Calculated properties

PET-OMat-S+D3(BJ) (machine-learned potential) gives BiAsSeTe2 (R3m) (on the lattice of BiSbSeTe2) (remark: without LO-TO splitting) a top zone-centre optical mode of 184 cm-1.
Experimentally, unstrained HgSe (F-43m) has a highest zone-centre phonon of 132 cm⁻¹ (far-infrared reflectivity). DFT (PBE) gives zinc blende HgSe ((111)-plane biaxial strain: +1.2%) (remark: without LO-TO splitting) a top zone-centre optical mode of 109 cm-1.
SevenNet-0 (machine-learned potential) predicts that GaO$_3$Sc (C2/m, no. 12) (remark: without LO-TO splitting) has a top zone-centre optical mode of 689 cm-1.
MACE-MPA-0 (machine-learned potential) predicts that AlCTiW (R3m, no. 160) (remark: without LO-TO splitting) has a top zone-centre optical mode of 617 cm-1.
Measurements on unstrained BaO (Fm-3m) find a highest zone-centre phonon of 146 cm⁻¹ (infrared TO mode). DFT (PBE) predicts that NiAs-type BaO (P6$_3$/mmc, no. 194) ((0001)-plane biaxial strain: -0.5%) (remark: without LO-TO splitting) has a top zone-centre optical mode of 415 cm-1.
As measured, unstrained SrTiO3 (cubic perovskite, Pm-3m) has a highest zone-centre phonon of 546 cm⁻¹ (earlier experimental reports). rigid-ion Morse (force field) gives cubic SrTiO3 (Pm-3m) (+1.6% uniaxial strain along [111]) (remark: without LO-TO splitting) a top zone-centre optical mode of 695 cm-1.
PET-MAD-S 1.6 (machine-learned potential) predicts that MgSn4SeTe4 (I4mm) (remark: without LO-TO splitting) has a top zone-centre optical mode of 198 cm-1.
MACE-MPA-0 (machine-learned potential) predicts that MnFeB2 (Pmc21) (remark: without LO-TO splitting) has a top zone-centre optical mode of 658 cm-1.
In experiments on Si0.5Ge0.5 (diamond-type random alloy, Fd-3m), the highest zone-centre phonon is 490 cm⁻¹ (film, 300 K, Raman scattering). DFT (PBE) gives zinc-blende SiGe (F-43m) (remark: without LO-TO splitting) a top zone-centre optical mode of 399 cm-1.
PBE+D3(BJ) predicts that BaK$_2$S$_2$ (P$\bar{3}$m1, no. 164) (remark: without LO-TO splitting) has a top zone-centre optical mode of 203 cm-1.
MACE-MPA-0+D3(BJ) (machine-learned potential) predicts that ordered MgGe$_{0.5}$Si$_{0.5}$O$_3$ (R3, no. 146) (remark: without LO-TO splitting) has a top zone-centre optical mode of 731 cm-1.
SevenNet-0 (machine-learned potential) predicts that ordered Ga$_{0.5}$Al$_{0.5}$N (P3m1, no. 156) (remark: without LO-TO splitting) has a top zone-centre optical mode of 660 cm-1.